In experiments on unstrained BeS (F-43m), the band gap is 5.5 eV. GLLB-SC gives B3 BeS (biaxially strained by +1% in the (110) plane) a calculated energy gap of 4.95 eV.

DFT (r2SCAN) predicts that LaBiO$_2$Se (P2$_1$/m) (+1.5% [001] uniaxial strain) (remark: without LO-TO splitting) has an ω$_{max}$(Γ) of 426 cm^-1.

DFT (r2SCAN) gives cubic inverse perovskite Sr$_3$SiO (remark: without LO-TO splitting) an ω$_{max}$(Γ) of 288 cm^-1.

DFT (r2SCAN) predicts that K2AgI2Br (Immm) has an effective mass of electrons of 0.34 m_e.

hybrid DFT (HSE06) gives ordered Mg$_{0.4}$Zn$_{0.6}$Se$_{0.6}$Te$_{0.2}$S$_{0.2}$ (Cm) a unit-cell edge length a of 13.78 angstrom, a b of 4.111 angstrom, a unit-cell edge length c of 10.14 angstrom, a crystal density of 4.290 g/cm³, an average distance from each atom to its closest neighbor of 2.468 angstrom and an angle between the a and c axes of the conventional cell of 120.3 °.

When LuBi2O4Cl (P4/mmm) is measured, the volume is 16.18 Å³/atom (diffraction). PET-OMat-S (machine-learned potential) gives LuBi$_2$O$_4$Cl (P4/mmm) a V/N of 16.8 Å3/atom.

DFT (PBEsol) gives B3N2P (I-4m2) an effective mass of electrons of 0.41 m_e.

When MoBr3 (phase not stated) is measured, the formation enthalpy is -283.7 kJ/mol (298.15 K, equilibrium measurements). r2SCAN+rVV10 gives MoBr$_3$ (R$\bar{3}$c) (remark: not the ground state) a formation energy of -0.90 eV per atom.

DFT (r2SCAN) predicts that zinc-blende CdTe (biaxially strained by +1% in the (110) plane) has a strain energy E$_s$ of 1.455 meV atom⁻¹ and an average in-plane stress (tensile positive) of 0.657 GPa.

r2SCAN+rVV10 predicts that AsPO$_4$ (Cmcm) has a calculated min. direct gap of 4.731 eV.

OFR2 predicts that CsVN$_2$ (Fd$\bar{3}$m) has a V/N of 17.9 Å3/atom.

PBEsol+U predicts that KMnF2Cl2 (P4/mmm) has a N(E) within ~0.2 eV of E$_F$ of 0.130 states/eV per atom, an electron spin polarization in an energy window around E$_F$ of 100 % and a largest single-site spin moment (m$_{max}$) of 4.046 μB.